[PBEsol+DMFT] TiRh₄Zn₂Mg in P4/mmm, in the TiRh₄Zn₂Al lattice: highest long-lived on-site d-electron moment in the paramagnetic (PM) phase = 0.030 Bohr magnetons, largest instantaneous d-shell magnetic moment = 1.534 Bohr magnetons, mass enhancement m*/m = 1.111
[DFT (r2SCAN)] MnRh₂Al₃ in P4/mmm, biaxially strained by +2% in the (110) plane: volume = 14 Å3/atom
[DFT (r2SCAN)] TaNbMo2 in P4/mmm: volume = 17 Å3/atom
[DFT-PBEsol] BaSnF6 in Fm-3m, +0.8% biaxial strain in the (001) plane: volume = 24 Å3/atom
[PET-OMAD-S (machine-learned potential)] KCu₂BiCl₆ in R3̄: volume = 28 Å3/atom
[DFT-PBEsol] Sn₄O in Pm3̄m: density of states within about 0.2 eV of the Fermi energy = 0.300 states/eV per atom
[vdW-DF2] B20 nickel monosilicide in P2₁3: density of states within about 0.2 eV of the Fermi energy = 0.394 states/eV per atom
[vdW-DF2] Pt₂IrZn in Cmmm: density of states within about 0.2 eV of the Fermi energy = 0.875 states/eV per atom, average band velocity magnitude at EF = 4.568 10⁵ m/s, unscreened plasma energy averaged over polarisation directions = 6.471 eV, directionally averaged resistivity–mean free path product = 6.789 10⁻¹⁶ Ω m²
[HSE06+D3] magnesium gallium selenide in R3̄m, in the MgAl₂Se₄ lattice: calculated Eg^dir = 1.355 eV; vs experiment: unstrained MgGa2Se4 (R-3m): band gap 2.2 eV (290 K, optical absorption)
[vdW-DF-cx] silicon carbide in Imm2: volume = 12 Å3/atom; vs experiment: SiC (24-layer polytype, R3m): volume 10.37 Å³/atom (diffraction)
[DFT (r2SCAN)] AgMgInSe₃ in Cm: volume = 28 Å3/atom
[DFT-PBEsol] Cs₃KAu₂As₂ in Pm: electron band mass = 0.39 m_e
[WC] Mo₅Ru₃ in Cmmm: density of states within about 0.2 eV of the Fermi energy = 1.055 states/eV per atom
[DFT (r2SCAN)] M-yttrium tantalate in C2/c: volume = 12 Å3/atom; vs experiment: YTaO4 (P2/c): volume 12.22 Å³/atom (diffraction)
[PET-OMAD-S (machine-learned potential)] scandium disilicide in Cmcm: ΔHf = -0.6 eV atom⁻¹
[hybrid DFT (HSE06)] Zn4SSe2Te in Cm: volume = 24 Å3/atom
[DFT-PBEsol] Zn₇P in Fm3̄m (remark: without LO-TO splitting): highest-frequency Γ mode without LO–TO splitting = 194 cm-1
[hybrid DFT (HSE06)] Mg2NiAu3 in R-3m: ΔHf = -0.3 eV atom⁻¹
[PBEsol+DMFT] Ni₃SbSn₂ in P6/mmm: highest long-lived on-site d-electron moment in the paramagnetic (PM) phase = 0.054 Bohr magnetons, largest instantaneous d-shell magnetic moment = 0.953 Bohr magnetons, mass enhancement m*/m = 1.219
[DFT-PBEsol] cubic rubidium hexafluorosilicate: lowest zone-center optical phonon frequency (negative if imaginary) = 68.51 cm-1
[DFT-PBEsol] VGeO₄ in I4̄: lowest zone-center optical phonon frequency (negative if imaginary) = 119.5 cm-1
[DFT-PBEsol] GaAlP₂ in P4̄m2, uniaxially strained by +3% along [100], zero transverse strain: average nearest-neighbour interatomic distance = 2.375 Å, shortest Al–neighbor distance in the first coordination shell = 2.375 Å, maximum distance from Al to its first-shell neighbors = 2.397 Å
[GAM] Pb₄SnS₄Se in R3̄m, +2% equibiaxial strain in (0001), other strain components zero: total energy per atom referenced to zero strain = 6.819 meV/atom, ⟨σ∥⟩ (tension positive) = 1.885 GPa
[hybrid DFT (HSE06)] HfMoP in P6̄2m: volume = 15 Å3/atom